compound & symmetry & system & functional & remark & result & measured \\
\hline
F$_5$MoPb & Amm2, orthorhombic & - & DFT-r2SCAN & - & largest atomic moment 1.20 μB; magnetisation 0.00 T; lead of parallel spins over the best other order -300 meV per magnetic atom & - \\
KIBr2 & Pnma & - & r²SCAN+rVV10 & - & formation energy -1.05 eV/atom & - \\
FeMnO$_5$V & C2/c, monoclinic & - & r²SCAN+U & - & volume 12.5 Å³/atom & - \\
Cs$_2$F$_6$KTl & Fm$\bar{3}$m, cubic & - & DFT-r2SCAN & - & shear modulus 16 GPa; Young's modulus 42 GPa & - \\
BaFPbPt & P4/nmm, tetragonal & - & DFT-r2SCAN & - & density 9.35 g/cm³; energy above competing phases 154 meV/atom; cohesive energy 4.68 eV/atom; states at Fermi level 0.28 per eV per atom & - \\
α-magnesium hydride & P4$_2$/mnm, tetragonal & - & DFT-r2SCAN & - & volume 10.1 Å³/atom & volume = 10.27 Å³/atom (diffraction) \\
GeN$_2$Sr & C2/c, monoclinic & - & DFT-r2SCAN & - & volume 16.4 Å³/atom & - \\
Cs$_2$F$_6$MoNa & Fm$\bar{3}$m, cubic & - & r²SCAN+U & the magnetic order is undecided & magnetic moment 0.30 μB/atom & - \\
CoZr$_3$ & Cmcm, orthorhombic & spin-paired calculation & DFT-r2SCAN & - & volume 19.8 Å³/atom & CoZr3 (Cmcm): volume = 19.83 Å³/atom (diffraction) \\
Mn$_3$O$_6$Tl & C2/m, monoclinic & - & DFT-HSE06 & - & calculated band gap 1.95 eV & - \\
silicon disulfide & I4$_1$22, tetragonal & - & HSE06+D3 & - & calculated band gap 2.76 eV & - \\
La2CuIrO6 & P21/c & - & DFT-r2SCAN & - & largest atomic moment 0.58 μB; size of the spin polarisation at Fermi level 100 % & La2CuIrO6 (triclinic double perovskite, P-1): ordered moment = 0.69 μB (for Cu, 1.6 K, neutron powder diffraction) \\